Formula; Functional; Mean atomic volume [Å3/atom]; measured
chalcopyrite-type NaPN2; r2SCAN+rVV10; 10.7; volume 10.78 Å³/atom (diffraction)